DFT results

According to AM05, Co5Cu3 in P-6m2 has a calculated band gap of 0.00 eV.
According to PET-MAD-S 1.6 (machine-learned potential), CuAu-I ordered InGaAs2 in P-4m2 (at 1.5 GPa) has a frequency of the lowest Γ-point optical mode (negative values denote imaginary frequencies) of 63.97 cm-1.
According to PBEsol, Zr2WSiO8 in R3m (+2.25% strain applied along the [0001] axis) (remark: doubtful: the average over energy may be far from the value at the Fermi level itself, and can even change the other way) has a near-Fermi-level density of states (DOS, window half-width ≈ 0.4 eV) of 0.342 states/eV per atom.
According to PBEsol, SrCaTiMnO6 in Pmmm (+1.5% equibiaxial strain in (001)) has a net magnetic moment μ of 0.30 μB/atom.
According to PET-OMAD-S (machine-learned potential), Ti4B3C in Pm (+2.4% equibiaxial strain in (001)) has a cell volume per atom of 10.4 Å3/atom.
According to PBE+U, Sr3VMn2O9 in R-3m has a cell volume per atom of 12.8 Å3/atom.
According to PBE, β-BiFeO3 in Pnma has a near-Fermi-level density of states (DOS, window half-width ≈ 0.4 eV) of 0.534 states/eV per atom, a spin polarization near E_F of -54.03 % and a max. atomic spin moment m_s of 3.277 Bohr magnetons. In the lab, BiFeO3 (R3c) shows an ordered moment of 3.9 μB (for Fe, give or take 0.2, including the spin that spreads onto neighbouring oxygen, at 5 K, by inelastic neutron scattering, on a single crystal).
According to PBE, Na2ZnPbO4 in C2221 (remark: doubtful: it includes the strain energy of another functional's geometry) has a formation energy of -1.27 eV per atom.
At the AM05 level, InCuO in Pma2 shows a calculated band gap of 0.00 eV.
According to PBEsol, AuTe2I in Pmma (-1% equibiaxial strain in (001)) (remark: doubtful) has a near-Fermi-level density of states (DOS, window half-width ≈ 0.2 eV) of 0.117 states/eV per atom.
According to PBEsol, Ca4Te3Se in Pm-3m has a C44 of 19.99 GPa, a Poisson's ratio (Hill) of 0.239, a polycrystalline P-wave velocity of 4.266 km s⁻¹, a transverse wave speed c_T in a polycrystalline solid of 2.499 km s⁻¹ and a Θ_D (elastic) of 265.9 K.
According to SevenNet-0 (machine-learned potential), wurtzite cadmium telluride has an E − E_ZB of 0.02 meV atom⁻¹.